Simulation summary

crystal  symmetry  case  measured  functional  V/N [A^3/atom]
TaHfCN  R3m  -  -  CHGNet 0.3.0 (machine-learned potential)  11.5
VWC2  P-6m2  -  -  PET-MAD-S 1.6 (machine-learned potential)  11.4
Sn2Ge5Se7  C2/m  -3% uniaxial strain along [001]  -  GGA-PBEsol  22.6
In2TeP  Imma  -  -  r2SCAN+D3(BJ)  26.8
Cr3MnSi4  R3  -  -  MACE-MPA-0 (machine-learned potential)  12.4
8H-ZnS  P63mc  +1% biaxial strain in the (0001) plane  unstrained ZnS (8-layer polytype, P63mc): volume 19.71 Å³/atom (diffraction)  SevenNet-l3i5 (machine-learned potential)  20.5
Pb6S5Se  C2/m  under biaxial strain of +1.5% in the (001) plane  -  r²SCAN  27.6
AlB2As3  P3m1  -  -  r2SCAN+rVV10  17.2
GeSi3O8  C2/m  P = 2 GPa  -  GGA-PBEsol  8.2
Cs2Pb2I3Br3  Pmm2  -  -  SevenNet-l3i5 (machine-learned potential)  48.1
TaMoS4  P-6m2  -  -  rev-vdW-DF2  18.6
Ga6AlSb3As4  R3m  -  -  GGA-PBEsol  25.2
sphalerite zinc selenide  -  under biaxial strain of +0.5% in the (001) plane  unstrained ZnSe (F-43m): volume 22.55 Å³/atom (diffraction)  PET-OMat-S (machine-learned potential)  23.7
anti-CdCl2-type cesium oxide  -  under biaxial strain of +2% in the (0001) plane  unstrained Cs2O (R-3m): volume 33.10 Å³/atom (diffraction)  AM05  36.8
KAl2TaO6  P4mm  -  -  GGA-PBE  11.8
half-Heusler DyNiSb  -  -  volume 20.92 Å³/atom (diffraction)  GGA-PBEsol  20.6